Sc2Co2Si in Immm, (100) surface, 7.5 Å film | HSE06 (remark: doubtful: it includes the strain energy of another functional's geometry) | surface energy 1.90 J m⁻²
Ru2B3 in P63/mmc, Ru-site Ge (Ge(Ru)), 1 out of 16 | PBEsol | ΔE_sub 4.85 eV
(010)-oriented FrSeO2F surface in P21/m, 13.2-Å-thick slab | PBEsol | ionization potential 6.59 eV
Ca2Ag7Al3 in P2/m, neutral Ag on the Al site (Ag(Al)) (next to 7 Ag and 1 Al), 24-atom cell, chemical potentials of the pure elements | PET-OMat-S (machine-learned potential) | formation energy 0.45 eV
Fe2NiGa in F-43m | PBEsol | a 5.668 Å [observed: a = 5.796 Å (polycrystal, 298 K, X-ray diffraction)]
(001)-oriented MoNiB2 surface in Pnma, 13.4-Å-thick slab | r2SCAN | near-Fermi-level density of states (DOS, window half-width ≈ 0.2 eV) 0.296 states/eV per atom
(010)-oriented orthorhombic nickel germanide surface, 5.1-Å-thick slab | r2SCAN | near-Fermi-level density of states (DOS, window half-width ≈ 0.4 eV) 0.521 states/eV per atom
Ti3AgTe6 in R-3 | PET-OMAD-S (machine-learned potential) | frequency of the lowest Γ-point optical mode (negative values denote imaginary frequencies) 54.78 cm⁻¹
Ta8Au in I4/mmm | rMS-RPBEl | calculated bandgap energy 0.00 eV
Y5PtZn4 in P4/mmm | HSE06 | near-Fermi-level density of states (DOS, window half-width ≈ 0.2 eV) 0.640 states/eV per atom
NbW3S2Se6 in Imm2, neutral vacant Se site (Va(Se)) (site 1 of 3), periodic cell with 24 atoms | LDA | near-Fermi-level density of states (DOS, window half-width ≈ 0.4 eV) 0.215 states/eV per atom
Au2Ga2Sb in P63/mmc, neutral vacant Sb site (Va(Sb)), 30-atom cell, chemical potentials of the pure elements | PBEsol | formation energy 0.88 eV
Ni2Sn3 in R-3c | LDA | volume per atom 18.6 Å^3/atom
CsKZnSn in P21/m, neutral vacant Sn site (Va(Sn)), periodic cell with 32 atoms | r2SCAN | mean outward NN displacement Δr around the defect -0.062 Å | maximum change in position of a host atom 0.480 Å
Ga2Al3P2Sb3 in R3m, neutral vacant P site (Va(P)) (site 2 of 2), periodic cell with 40 atoms | HSE06 | calculated largest energy gap near the Fermi level 0.257 eV | calculated energy gap between occupied and unoccupied states 0.000 eV
Re4CrSi3 in I4/mcm | PBEsol+DMFT | max. long-lived d moment (PM state) 0.481 μ_B | maximum equal-time d-shell moment 2.034 μ_B | ratio of the quasiparticle effective mass to the band mass 1.119
(110)-oriented IrCuO4 surface in I41md, 8.8-Å-thick slab | HISS (remark: doubtful: it includes the strain energy of another functional's geometry) | surface energy 1.07 J m⁻²
YCu2Ga2 in I4/mmm, neutral Y on the Ga site (Y(Ga)), periodic cell with 25 atoms | r2SCAN | mean outward NN displacement Δr around the defect 0.333 Å | maximum change in position of a host atom 0.520 Å
ordered In0.2Ga0.8As in Cm, As-site Ge (Ge(As)) (site 4 of 5), 1 out of 15 | HSE06 | calculated largest energy gap near the Fermi level 0.992 eV | calculated energy gap between occupied and unoccupied states 0.000 eV [observed: In0.2Ga0.8As (alloy, F-43m): band gap = 1.13 eV (film, 300 K, direct; epitaxial single crystal on (100) GaAs, n = 1e17-1e18 cm-3, electroreflectance)]
Pb2SO4F2 in C2/c, F-site Cl (Cl(F)), 1 out of 8 | HISS | calculated largest energy gap near the Fermi level 5.570 eV | calculated energy gap between occupied and unoccupied states 5.570 eV
Fe3Al2Si in P-3m1 | r2SCAN | a 3.961 Å | length of lattice vector c 4.862 Å
SrSeV2O8 in C2/m | r2SCAN | a 8.478 Å | unit-cell parameter b 5.659 Å | length of lattice vector c 7.299 Å | mass density 3.764 g/cm3 | avg. NN distance rNN 1.801 Å | average distance between Se and its 6 nearest neighbours 2.003 Å
(10-10)-oriented MgSc2B6 surface in P6/mmm, 14.0-Å-thick slab | mBEEF | E_vac − EF 3.89 eV
Pt8Ni in I4/mmm | r2SCAN | volume per atom 14.9 Å^3/atom